Compound, Space group, Case, lab value, Functional, Remark, Result
BaCu₂O₂, "I4₁/amd, tetragonal", +3% shear strain between [100] and [001], -, PBEsol, without LO-TO splitting, highest-frequency Γ mode without LO–TO splitting 611 cm^-1
Mo₃Ni₂, "C2/m, monoclinic", on the lattice of Fe3Ni2, -, PET-OMat-S (machine-learned potential), without LO-TO splitting, highest-frequency Γ mode without LO–TO splitting 384 cm^-1
B1 TiC, -, +0.75% uniaxial strain along [001], unstrained TiC (Fm-3m): volume = 10.13 Å³/atom (diffraction), r2SCAN, -, mean atomic volume 10.2 A^3/atom
Na3PTe4, I-43m, -, -, r2SCAN, doubtful: the gap is so narrow that the bands may be crossed or inverted, computed direct band gap 0.038 eV
Mg₂GeS₄, "I-42m, tetragonal", -, -, r2SCAN, -, calculated density 2.459 g/cm3; average nearest-neighbor distance 2.285 Å; a 5.933 Å; c 9.572 Å; average distance from the Mg site to its 4 nearest neighbors 2.458 Å
anti-CdI2-type Ta₂C, -, -, formation enthalpy = -48.5 kcal/mol (298 K), LDA, doubtful: it includes the strain energy of another functional's geometry, formation energy per atom -0.63 eV per atom
RbPtO₆Cl, "P312, trigonal", +0.5% uniaxial strain along [0001], -, r2SCAN, -, static εr 8.4
Ti3HfCN3, I4mm, -, -, r2SCAN+D3(BJ), -, formation energy per atom -1.79 eV per atom
Pt₂Pd₃, "I4/mmm, tetragonal", -, -, PBEsol, -, formation energy per atom -0.03 eV per atom
SnZrCl₆, "R-3, rhombohedral", +1.6% uniaxial strain along [0001], -, r2SCAN, without LO-TO splitting, highest-frequency Γ mode without LO–TO splitting 323 cm^-1
NbCo, "Pmma, orthorhombic", -, -, HISS, -, mean atomic volume 13.8 A^3/atom
sinoite (Si₂N₂O), -, -, -, HSE06, -, computed band gap Eg 6.61 eV
VAl2F4, I4/mmm, on the lattice of VTl2F4, -, MACE-MPA-0 (machine-learned potential), -, minimum optical phonon frequency ω_min at the Γ point (imaginary modes negative) -153.6 cm^-1
ZnTe, -, -1.2% uniaxial strain along [110], -, SG4, -, strain energy 0.882 meV atom⁻¹; longitudinal stress in uniaxial tension (+) or compression (−) -0.781 GPa
CaFe2Al3, P4/mmm, on the lattice of CaRu2Al3, -, HISS, without LO-TO splitting, highest-frequency Γ mode without LO–TO splitting 318 cm^-1
HfMoWC2, R3m, -, -, r2SCAN, -, ρλ figure of merit for c-axis transport 10.66 10⁻¹⁶ Ω m²